rhombohedral RbScTe2 in R-3m, no. 166 by r2SCAN+rVV10 -> formation enthalpy -1.47 eV/atom
trigonal Mg6Zn4In3Te14 in P-3m1, no. 164 by rev-vdW-DF2 -> formation enthalpy -0.54 eV/atom
orthorhombic Ca5LuGe3 in Imm2, no. 44 by PBEsol -> formation enthalpy -0.58 eV/atom
monoclinic InSn3Bi in P2_1/m, no. 11 by r2SCAN+rVV10 -> formation enthalpy 0.11 eV/atom
orthorhombic ScNi in Pnma, no. 62 by r2SCAN -> formation enthalpy -0.45 eV/atom; vs experiment: ScNi (Pm-3m): formation enthalpy -89.4 kJ/mol (powder, direct synthesis calorimetry)
triclinic Ag15GaSn7TcSe8S16 in P1, no. 1 by r2SCAN+rVV10 -> formation enthalpy -0.27 eV/atom
orthorhombic RbZrTi4NbSi10As2 in Imm2, no. 44 by r2SCAN -> formation enthalpy -0.61 eV/atom
hexagonal Be2AlCN in P6_3cm, no. 185 by r2SCAN -> formation enthalpy -0.71 eV/atom
orthorhombic LaSc2O4 in Cmcm, no. 63 by r2SCAN -> formation enthalpy -3.57 eV/atom
Sr6MgPt7F42 in R-3 by r2SCAN0 -> formation enthalpy -2.66 eV/atom
Mg4As2Te in Fd-3m by r2SCAN -> formation enthalpy -0.85 eV/atom
monoclinic InGaN2 in C2, no. 5 by r2SCAN -> formation enthalpy -0.33 eV/atom
orthorhombic CaAl2S4 in Pnma, no. 62 by r2SCAN -> formation enthalpy -1.61 eV/atom
cubic LiIr4Bi12 in Im-3, no. 204 by r2SCAN+rVV10 -> formation enthalpy -0.07 eV/atom
triclinic CuSeO4 in P-1, no. 2 by r2SCAN+U+rVV10 -> formation enthalpy -0.76 eV/atom; vs experiment: CuSeO4 (phase not stated): formation enthalpy -114.36 kcal/mol (298 K)
Gd3Mg2AlSi2O12 in I41/acd by r2SCAN -> formation enthalpy -3.41 eV/atom